Simulation summary

Within r²SCAN+SOC, Ta4Ru2NiAl9 (P4mm) (-4.5% biaxial strain in the (001) plane) is found to have a volume of 14.7 Å³ per atom. Within PET-OMAD-S (machine-learned potential), RuPt (P4/mmm) is found to have a volume of 14.1 Å³ per atom. Within r2SCAN, Cd4Sb2S (I4/mmm) is found to have a volume of 27.8 Å³ per atom. Measurements on C16H24B2P2 (P-1) at ambient pressure find a volume of 9.55 Å³/atom (99 K, diffraction). C16H24B2P2 (P-1) (under 0.5 GPa) was studied in r²SCAN+D3(BJ), where its volume equals 8.9 Å³ per atom. MgErIr4 (F-43m) was studied in HSE12s, where its volume equals 16.8 Å³ per atom. CrAg3 (Pm-3m) was studied in LDA, where its volume equals 15.8 Å³ per atom. Within r2SCAN, TaPd6Al (P4/mmm) is found to have a volume of 14.9 Å³ per atom. Within LDA, HfTi2N3 (C2/m) (+1% biaxial strain parallel to (010)) is found to have a volume of 10.1 Å³ per atom. Within GAM, Mo4IrRhCu2 (P4/mmm) is found to have a volume of 14.5 Å³ per atom. Measurements on SbO2IF8 (P21/c) at ambient pressure find a volume of 14.60 Å³/atom (diffraction). Within HSE06+D3(BJ), SbO2IF8 (P21/c) (under 6 GPa) is found to have a volume of 11.6 Å³ per atom. LuRu2GeSi (I4mm) was studied in SevenNet-0 (machine-learned potential), where its volume equals 17.1 Å³ per atom. SrAu2Sn2 (P4/nmm) was studied in r2SCAN, where its volume equals 25.1 Å³ per atom. Within MACE-MPA-0 (machine-learned potential), ordered Sn0.125Ge0.125Si0.75 (I-4) (+2.4% biaxial strain parallel to (100)) is found to have a volume of 23.1 Å³ per atom. Experimentally, unstrained ZrSiS (P4/nmm) has a volume of 16.95 Å³/atom (diffraction). Within vdW-DF, ZrSiS (P4/nmm) (-3% biaxial strain in the (110) plane) is found to have a volume of 17.1 Å³ per atom. Cu4CdSnS6 (P2/m) was studied in PBEsol, where its volume equals 16.6 Å³ per atom. SnGeSi7C3 (Cm) (-1.5% biaxial strain parallel to (001)) was studied in PET-OMat-S (machine-learned potential), where its volume equals 15.6 Å³ per atom. KNiO6I (P312) was studied in PBEsol+U, where its volume equals 14.1 Å³ per atom. As measured, C28H12F4N4O2S2 (P-1) has a volume of 11.58 Å³/atom (298 K, diffraction). Within r²SCAN+D4, C28H12F4N4O2S2 (P-1) is found to have a volume of 11.0 Å³ per atom. MgCd3SeTe3 (Amm2) was studied in PBEsol, where its volume equals 32.4 Å³ per atom. Within r2SCAN, CdBe3S3Se (Amm2) is found to have a volume of 17.8 Å³ per atom. CuAlSeS (P-4) was studied in PET-MAD-S 1.6 (machine-learned potential), where its volume equals 19.9 Å³ per atom. Within HSE06, CdMn2O4 (Imma) is found to have a volume of 11.9 Å³ per atom. FeCoPd4Ni10 (C2/m) (-1% uniaxial strain parallel to [010]) was studied in EAM (force field), where its volume equals 12.3 Å³ per atom. ordered Ba1.5Ca0.5SnO4 (P-3m1) was studied in MACE-MPA-0 (machine-learned potential), where its volume equals 18.4 Å³ per atom.